Ru (Fm-3m), 4 GPa | DFT-PBEsol | electronic density of states near the Fermi level (within about 0.2 eV) 1.034 states/eV per atom | isotropic shear modulus μ (Hill approximation) 207.0 GPa | modulus of elasticity (Hill average) 521.6 GPa | enthalpy referenced to the hcp (A3) phase 130.1 meV per atom [expt.: Ru (P63/mmc) at ambient pressure: Young's modulus = 413.7 GPa (polycrystal, 293 K); Ru (hcp, P63/mmc) at ambient pressure: shear modulus = 173 GPa (298 K, annealed)]
LaGa6 (Pm-3m) | WC | lowest optical-branch frequency at the BZ center (negative for an imaginary mode) -69.62 cm-1
CsLiTa2O6 (P4/mmm) | DFT-PBE (remark: doubtful: it includes the strain energy of another functional's geometry) | ΔHf -2.52 eV/atom
Ti4CoNi3Si4 (Pm) | DFT-PBEsol | volume 12.8 Å³/atom
PX-phase PbTiO3, -1.5% (001) biaxial strain | DFT-PBE | unit cell dimension a 12.49 angstrom | c-axis lattice parameter 3.828 angstrom | ρ 6.741 g/cc | mean distance to the closest neighbouring atom 1.930 angstrom | shortest O–X distance (X in the first shell) 1.779 angstrom | longest O–neighbour distance in the first coordination sphere 1.975 angstrom [expt.: unstrained PbTiO3 (I4/m): a = 12.385, c = 3.82 Å (293 K, synchrotron powder diffraction); unstrained PbTiO3 (tetragonal perovskite, P4mm): density = 7.97 g/cm³]
BaCaZr2O6 (P4/mmm) | B3LYP | calculated energy band gap 5.09 eV
YInAl2N4 (Cm) | DFT-r2SCAN (remark: doubtful) | harmonic mean of the directional hole effective masses 0.709 m_0
SiGe (P21/m), under biaxial strain of +2% in the (001) plane, other dimensions fixed | GFN1-xTB (tight binding) | strain energy Es 9.832 meV per atom | avg. in-plane stress (+ = tension) 3.212 GPa
ZrSi5N8 (R-3m) | DFT-r2SCAN | electron band mass 0.50 m_0
NiPt3Si4 (Pm) | SevenNet-0 (machine-learned potential) | isotropic shear modulus μ (Hill approximation) 34.65 GPa | modulus of elasticity (Hill average) 97.08 GPa
InGaS2, 2D form, +1% uniaxial strain along the shortest lattice vector | DFT-PBE | calculated energy band gap 1.80 eV
Bi4TeSe3 (R-3m) | GFN1-xTB (tight binding) | lowest optical-branch frequency at the BZ center (negative for an imaginary mode) 60.23 cm-1
La2Ag2Ge3O10 (I4/mmm) | DFT (LDA) | ΔHf -2.17 eV/atom
BaCdPF (P4/nmm) | DFT-PBEsol | calculated energy band gap 1.05 eV
MoFeGe (Pnma) | DFT-PBE | unit cell dimension a 6.069 angstrom | lattice constant b 3.846 angstrom | c-axis lattice parameter 6.974 angstrom
YScAl2O6 (P21/c) | DFT-r2SCAN | ρ 4.108 g/cc | mean distance to the closest neighbouring atom 1.836 angstrom | unit cell dimension a 5.154 angstrom | lattice constant b 5.196 angstrom | c-axis lattice parameter 9.855 angstrom | lattice parameter β (conventional cell) 119.6 deg
Fe2RhPd (P4/mmm) | MACE-MPA-0 (machine-learned potential) (remark: not the ground state) | lowest optical-branch frequency at the BZ center (negative for an imaginary mode) 95.82 cm-1
Te3MoO12 (P4/mmm) | DFT-r2SCAN (remark: doubtful) | harmonic mean of the directional hole effective masses 1.181 m_0
Ca2TiSnO6 (I4/m) | r2SCAN+rVV10 | electron band mass 0.79 m_0
CaMg9Co2 (P6/mmm) | DFT-PBEsol | electronic density of states near the Fermi level (within about 0.4 eV) 0.712 states/eV per atom
NaSrP (P-62m), +1% biaxial strain in the (0001) plane | DFT-PBE | volume 26.0 Å³/atom
Sn7GeO8 (Cm) | rev-vdW-DF2 | harmonic mean of the directional hole effective masses 1.036 m_0
Li2Be2SiS (P4mm) | DFT-PBE | ρ 1.870 g/cc | mean distance to the closest neighbouring atom 2.374 angstrom | unit cell dimension a 3.664 angstrom | c-axis lattice parameter 6.089 angstrom | ⟨d⟩ from the Si site to its 4 NNs 2.221 angstrom
TiS2 (P-3m1) | GFN1-xTB (tight binding) (remark: doubtful: it relaxed to a cell whose proportions differ from the given one's by over 8%) | electronic density of states near the Fermi level (within about 0.2 eV) 0.361 states/eV per atom | mean magnitude of the group velocity on the Fermi surface 0.994 10⁵ m/s | isotropic shear modulus μ (Hill approximation) 15.53 GPa | modulus of elasticity (Hill average) 42.00 GPa | E − E(Fd-3m) -43.05 meV per atom | Poisson's ratio (Voigt–Reuss–Hill average) 0.352
ZrGeO4 (I-4m2), +4.5% biaxial strain in the (110) plane | GW (G0W0@PBE) | calculated energy band gap 4.45 eV
Sb4NBr (P3m1), on the lattice of Sb4NI | optB88-vdW | electronic density of states near the Fermi level (within about 0.4 eV) 0.445 states/eV per atom
Ag3Cd (P63/mmc), uniaxial [0001] strain of -0.75% | DFT-PBEsol | volume 17.3 Å³/atom
CaHgBi (F-43m) | DFT-PBEsol | volume 30.4 Å³/atom
Cs2LiBiBr6 (Fm-3m), uniaxial [111] strain of -1% | GLLB-SC (remark: doubtful) | electron band mass 0.56 m_0
forsterite (Mg2SiO4) (Pnma), -4.5% uniaxial strain along [100], other dimensions held | rigid-ion Morse (force field) | strain energy Es 13.06 meV per atom | longitudinal stress in uniaxial tension (+) or compression (−) -9.272 GPa
HfMn3Fe3Ge6 (P2), uniaxial [100] strain of -1% | DFT-PBEsol | unit cell dimension a 4.917 angstrom | lattice constant b 7.994 angstrom | c-axis lattice parameter 4.983 angstrom | ρ 9.195 g/cc | mean distance to the closest neighbouring atom 2.487 angstrom | shortest Ge–X distance (X in the first shell) 2.445 angstrom
monoclinic ZrO2 (P21/c), +1.5% (001) biaxial strain | DFT-PBEsol | unit cell dimension a 5.205 angstrom | lattice constant b 5.291 angstrom | c-axis lattice parameter 5.233 angstrom | ρ 5.771 g/cc | mean distance to the closest neighbouring atom 2.105 angstrom | shortest Zr–X distance (X in the first shell) 2.076 angstrom [expt.: ZrO2 (P21/c): a = 5.151, b = 5.212, c = 5.317 Å (high-resolution neutron powder diffraction, on the paper's own axes); unstrained ZrO2 (α, monoclinic, P21/c): density = 5.68 g/cm³ (293 K)]